First-principles data

r2SCAN meta-GGA gives Mg1 S2 Se4 Zn5 in Cm, No. 8 (uniaxial [001] strain of -1.5%) (remark: without LO-TO splitting) a maximum zone-center phonon frequency (no LO-TO splitting) of 354 cm^-1. r2SCAN meta-GGA predicts that dimagnesium silicate (Mg2SiO4) in P-3m1, No. 164 (uniaxial [1-100] strain of -2.4%) (remark: without LO-TO splitting) has a maximum zone-center phonon frequency (no LO-TO splitting) of 985 cm^-1. In experiments on unstrained Mg2SiO4 (Fd-3m), the highest zone-centre phonon is 834 cm⁻¹ (Raman).